Calculated properties

crystal & space group & functional & result & measured \\
\hline
thulium gallium oxide Tm3GaO6 & Cmc21 & r2SCAN shifted to the HSE06 gap & refractive index at 589 nm (along a) 1.92; refractive index at 589 nm (along b) 1.92; refractive index at 589 nm (along c) 1.95 & - \\
Ca2BiInO6 & R-3 & r2SCAN shifted to the HSE06 gap & refractive index at 589 nm (across c) 2.20; refractive index at 589 nm (along c) 2.24 & - \\
rubidium strontium tin sulfide Rb2SrSn2S4 & C2/m & r2SCAN+rVV10 shifted to the HSE06 gap & refractive index at 589 nm (at 28° from a) 2.21; refractive index at 589 nm (at 57° from c) 2.44; refractive index at 589 nm (along b) 4.09 & - \\
cesium tin oxide Cs2SnO2 & P212121 & r2SCAN+rVV10 shifted to the HSE06 gap & refractive index at 589 nm (along a) 2.09; refractive index at 589 nm (along b) 2.15; refractive index at 589 nm (along c) 2.06 & - \\
Dy2Te4O11 & C2/c & r2SCAN shifted to the HSE06 gap & refractive index at 589 nm (at 46° from c) 2.00; refractive index at 589 nm (along b) 2.15; refractive index at 589 nm (at 30° from a) 2.26 & - \\
SiP (silicon phosphide) & R3m & r2SCAN+rVV10 shifted to the HSE06 gap & refractive index at 589 nm (across c) 3.37; refractive index at 589 nm (along c) 3.12 & - \\
CaAl2O4 (monocalcium aluminate) & P63 & r2SCAN shifted to the HSE06 gap & refractive index at 589 nm (across c) 1.65; refractive index at 589 nm (along c) 1.64 & CaAl2O4 (P21/c): refractive index = 1.643 (at 589 nm), refractive index = 1.643 (at 589 nm, single value) \\
CeAg2TeO6 & R-3 & r2SCAN shifted to the HSE06 gap & refractive index at 589 nm (across c) 2.38; refractive index at 589 nm (along c) 2.27 & - \\
BaZn3V2O8(OH)2 & R-3m & r2SCAN shifted to the HSE06 gap & refractive index at 589 nm (across c) 1.97; refractive index at 589 nm (along c) 2.02 & - \\
Ga2Se3 (digallium triselenide) & C2/m & r2SCAN+rVV10 shifted to the HSE06 gap & refractive index at 589 nm (along a) 2.66; refractive index at 589 nm (along b) 3.03; refractive index at 589 nm (perpendicular to the ab plane) 3.10 & Ga2Se3 (F-43m): refractive index = 2.7 (Wemple-DiDomenico fit to the index from reflectance below the gap) \\
NaV3O6(SO4)2 & R32 & r2SCAN shifted to the HSE06 gap & refractive index at 589 nm (across c) 2.21; refractive index at 589 nm (along c) 1.94 & - \\
strontium yttrium fluoride Sr7Y6F31 & R3 & r2SCAN shifted to the HSE06 gap & refractive index at 589 nm (across c) 1.85; refractive index at 589 nm (along c) 1.61 & - \\